crystal & space group & system & theory & remark & result & lab value \\
\hline
CsYHgSe3 & Cmcm & - & B3LYP & - & theoretical band gap 2.57 eV & band gap = 2.54 eV (orthorhombic, single crystal, (001) face, measured on (001) crystal face) \\
Ba2V2Te2O11 & P21/m & - & optB88-vdW & - & volume 16.3 Å³/atom & volume = 16.18 Å³/atom (293 K, diffraction) \\
stannite-type copper cobalt tin sulphide & - & - & revPBE & without LO-TO splitting & top optical phonon 306 cm-1 & - \\
sylvite (muriate of potash) & - & - & BLYP & without LO-TO splitting & top optical phonon 118 cm-1 & highest zone-centre phonon = 145.4 cm⁻¹ \\
HgF & I4/mmm & - & PBE+D3 & - & lattice constant a 3.751 Å; lattice constant c 10.942 Å & a = 3.66, c = 10.9 Å (calomel type (D3_1)) \\
zinc-blende mercury(II) telluride & - & - & rev-vdW-DF2 & without LO-TO splitting & top optical phonon 102 cm-1 & HgTe (zinc blende, F-43m): highest zone-centre phonon = 116 cm⁻¹ (film, 1.5 K, resonant Raman scattering) \\
YAG (yttrium aluminium garnet) & - & structure from r2SCAN relaxation & r2SCAN with independent particles and G0W0's gap, at 589 nm & - & refractive index 1.75; birefringence 0.000 & refractive index = 1.823 (single crystal, at 589 nm, 293 K) \\
Heusler Rh2MnSn & - & - & PET-OMATPES (a learned potential that was trained on r2SCAN), at its own relaxed structure and not DFT's & - & energy of formation -0.63 eV/atom & - \\